In the lab, unstrained BaO2 (I4/mmm) shows a volume of 16.33 Å³/atom (diffraction). At the DFT (PBE) level, tetragonal BaO<sub>2</sub> (+2% isotropic strain within the (110) plane) shows a V/N of 17 Å3/atom. According to r2SCAN meta-GGA, W<sub>2</sub>PtGe<sub>5</sub> (P4/mmm) has an E<sub>f</sub> of 0.6 eV/atom. According to DFT-LDA, HfN (P6<sub>3</sub>/mmc) (-2% isotropic strain within the (0001) plane) has a density of states N(E) averaged over approximately E<sub>F</sub> ± 0.2 eV of 0.278 states/eV per atom. According to DFT (PBEsol), a 2D slab of YInTe<sub>2</sub>Cl<sub>2</sub> (strained +4.8% along both in-plane axes) (remark: doubtful) has an E<sub>vac</sub> − E<sub>CBM</sub> of 4.2 eV. According to DFT (PBEsol), BaSrRu<sub>2</sub>O<sub>6</sub> (P4/mmm) has a V/N of 12 Å3/atom. According to DFT (PBEsol), HgGeSb2 (R3m) has an E<sub>f</sub> of 0.2 eV/atom. At the DFT (PBEsol) level, Li6CdIn5 (P3m1) (-1.6% biaxial strain in the (0001) plane) shows a lattice strain perpendicular to the (0001) planes of 0.312 %. According to PET-OMAD-S (machine-learned potential), Ba<sub>2</sub>SrSi<sub>6</sub> (P-3m1) has a V/N of 24 Å3/atom. According to DFT (PBEsol), V4C3N (Pm-3m) has a lowest q = 0 optical phonon frequency ν<sub>opt</sub> (minus sign if imaginary) of 219.7 1/cm. At the DFT (PBEsol) level, Ge2Si5C (Pmm2) shows a unit-cell edge length a of 3.704 Å, a b of 7.427 Å, a c-axis lattice parameter of 5.229 Å, a density ρ of 3.436 g/cm^3, a mean nearest-neighbour distance of 2.159 Å and a minimum first-shell coordination distance d<sub>min</sub> of Si of 1.923 Å. In the lab, Li2SrTa2O7 (Cmcm) shows an optical gap of 3.9 eV (roughly, at an unstated temperature, by diffuse reflectance, on a powder). According to DFT (PBE), Li2SrTa2O7 (I4/mmm) has a calculated direct gap E<sub>g</sub>,dir of 2.667 eV. According to SevenNet-l3i5 (machine-learned potential), Hg<sub>2</sub>SSe (P4/nmm) has a stiffness matrix element C44 of 18.33 GPa. At the PET-MAD-S 1.6+D3(BJ) (machine-learned potential) level, Ga3InSb4 (P3m1) shows an E<sub>f</sub> of -0.2 eV/atom. At the PW91 level, YSc2In2N5 (R-3m) (+2% uniaxial strain along [1-100]) shows a calculated direct gap E<sub>g</sub>,dir of 1.795 eV. According to SevenNet-l3i5 (machine-learned potential), SnSi<sub>5</sub>Ge<sub>6</sub> (Cm) has a V/N of 23 Å3/atom. At the DFT (PBE) level, BaSrTi<sub>2</sub>O<sub>6</sub> (P4/mmm) (under uniaxial strain of -0.8% in the [001] direction) shows a unit-cell edge length a of 3.992 Å, a c-axis lattice parameter of 7.900 Å, a density ρ of 5.497 g/cm^3, a mean nearest-neighbour distance of 2.139 Å, a minimum first-shell coordination distance d<sub>min</sub> of Ti of 1.936 Å and a longest center-to-vertex distance in the Ti coordination polyhedron of 2.014 Å.